Computed values

PBE0 predicts that hexagonal lithium peroxide (#187) has a calculated energy gap of 4.62 eV. Experimentally, LiO (P63/mmc) has an optical gap of 3.0 eV (powder, 295 K, UV/Vis diffuse reflectance).

r²SCAN-L predicts that ZrN (P-62m) (+2.4% biaxial strain in the (0001) plane) has a calculated energy gap of 0.00 eV. In experiments on unstrained ZrN (NaCl type, Fm-3m), the band gap is 0 eV (a metal, no gap).

WC predicts that monoclinic ZrNbAl₆ (#12) has a calculated energy gap of 0.00 eV.

HSE06 predicts that orthorhombic VWIrNi (#47) has a calculated energy gap of 0.00 eV.

SCAN0 predicts that cubic inverse perovskite Ca₃GeO (ε_[001] = -0.75%, uniaxial) has a calculated energy gap of 1.29 eV. Measurements on unstrained Ca3GeO (Imma) find a band gap of 0.8 eV (powder, diffuse reflectance).

mBEEF gives trigonal TiAuB (#164) a calculated energy gap of 0.00 eV.

TASK gives hexagonal HfSiC₂ (#186) (7.5 GPa) a calculated energy gap of 1.63 eV.

HSE06 predicts that rhombohedral ScInS₂ (#166) has a calculated energy gap of 0.83 eV.